Calculated properties

With DFT-r2SCAN, we obtain for Ag₃Al₃Cu₄ [P3m1, no. 156] (biaxial ε∥ = +4.5%, (0001) plane) a cell volume per atom of 15.1 Å3/atom.

Calculations on AgGaY₂ [P4/mmm, no. 123] (pressure: 6 GPa) with DFT-PBEsol yield a cell volume per atom of 20.9 Å3/atom.

Calculations on 2H-AgGaO2 [P63/mmc] with DFT-PBEsol yield a cell volume per atom of 11.9 Å3/atom. Measurements on AgGaO2 (Pna21) find a volume of 13.59 Å³/atom (293 K, diffraction).

With WC, we obtain for face-centered cubic Co a cell volume per atom of 10.5 Å3/atom. As measured, it has a volume of 11.13 Å³/atom (291 K, diffraction).

Calculations on shandite-type Pb₂Rh₃Se₂ with DFT-r2SCAN yield a cell volume per atom of 20.1 Å3/atom.

With DFT-PBE, we obtain for HfSi [Cmmm, no. 65] (initial space group Cmmm) a cell volume per atom of 17.7 Å3/atom. Measurements on HfSi (Pnma) find a volume of 16.97 Å³/atom (diffraction).

Calculations on CsGaO₆Re₂ [P4/mmm, no. 123] (biaxial ε∥ = -3%, (001) plane) with DFT-PBEsol yield a cell volume per atom of 12.7 Å3/atom.

Calculations on Pb₅SeTe₄ [R3̄m, no. 166] with GFN1-xTB (tight binding) yield a cell volume per atom of 29.3 Å3/atom.

Calculations on hexagonal BN (biaxial ε∥ = -2%, (0001) plane) with DFT (LDA) yield a cell volume per atom of 8.2 Å3/atom. When unstrained BN (P63/mmc) is measured, the volume is 9.04 Å³/atom (diffraction).

With DFT-r2SCAN, we obtain for PdPt3SiGe3 [Pm] a cell volume per atom of 16.0 Å3/atom.

With Stillinger-Weber (force field), we obtain for Cd₂SSe [Cm, no. 8] (biaxial ε∥ = -0.5%, (100) plane) a cell volume per atom of 26.1 Å3/atom.

Calculations on GeO₆Si₂ [C2, no. 5] (uniaxially strained by -3% along [100]) with DFT-PBE yield a cell volume per atom of 13.4 Å3/atom.

With PET-OMat-S (machine-learned potential), we obtain for In2ScAlN4 [Pm] a cell volume per atom of 14.3 Å3/atom.

Calculations on Ge₂Sc₂Te₅ [P3̄m1, no. 164] (biaxial ε∥ = -1.2%, (0001) plane) with rev-vdW-DF2 yield a cell volume per atom of 28.1 Å3/atom.

With DFT-PBEsol, we obtain for NbWCo6 [P-6m2] (-1.2% biaxial strain in the (0001) plane) a cell volume per atom of 11.1 Å3/atom.

Calculations on AlBaF₂GaO₃ [P6̄2c, no. 190] with SevenNet-l3i5 (machine-learned potential) yield a cell volume per atom of 13.6 Å3/atom.

Calculations on C₃Ge₂ [R3m, no. 160] with GFN1-xTB (tight binding) yield a cell volume per atom of 11.4 Å3/atom.

With DFT-PBEsol, we obtain for β-quartz GeO2 [P6222] a cell volume per atom of 16.5 Å3/atom. In experiments on GeO2 (P42/mnm), the volume is 9.26 Å³/atom (diffraction).

Calculations on Ga₂InN₆Sc₃ [P3m1, no. 156] (biaxial ε∥ = -1.2%, (0001) plane) with DFT-r2SCAN yield a cell volume per atom of 10.7 Å3/atom.

With DFT (LDA), we obtain for SnGeO2 [P4/nmm] a cell volume per atom of 15.2 Å3/atom.

With DFT-r2SCAN, we obtain for Ge₃S₂Sn₂Te₃ [Cm, no. 8] (uniaxially strained by -1.6% along [010]) a cell volume per atom of 27.1 Å3/atom.

With AM05, we obtain for Ge₂Si [I4/mmm, no. 139] a cell volume per atom of 17.2 Å3/atom.

Calculations on Mo₃N₄Nb [C2/m, no. 12] with DFT-r2SCAN yield a cell volume per atom of 10.2 Å3/atom.

With DFT-PBEsol, we obtain for AlFe₃ [Fm3̄m, no. 225] (pressure: 10 GPa) a cell volume per atom of 10.8 Å3/atom.

With PET-OMAD-S+D3(BJ) (machine-learned potential), we obtain for Li₂MoO₆Ti [R3, no. 146] (biaxial ε∥ = -1.5%, (112̄0) plane) a cell volume per atom of 9.5 Å3/atom.

With DFT-PBE, we obtain for marcasite-type RuAs2 [Pnnm] (+1% biaxial strain in the (001) plane) a cell volume per atom of 17.4 Å3/atom. Measurements on unstrained RuAs2 (Pnnm) find a volume of 16.61 Å³/atom (diffraction).

With DFT-PBEsol, we obtain for CsF₂K [P4/mmm, no. 123] a cell volume per atom of 23.2 Å3/atom.

Calculations on L11 PtAg [R-3m] with MACE-MPA-0 (machine-learned potential) yield a cell volume per atom of 16.4 Å3/atom.

Calculations on Ge2Bi2Te5 [Cm] with SevenNet-l3i5 (machine-learned potential) yield a cell volume per atom of 33.7 Å3/atom.

Calculations on AlBP₂ [P3m1, no. 156] with PET-MAD-S 1.6 (machine-learned potential) yield a cell volume per atom of 15.9 Å3/atom.

Calculations on Hf3ZrC2N2 [I4/mmm] (-1.5% biaxial strain in the (001) plane) with DFT-r2SCAN yield a cell volume per atom of 11.8 Å3/atom.

Calculations on CGaSc₃ [Pm3̄m, no. 221] with DFT-PBEsol yield a cell volume per atom of 17.4 Å3/atom.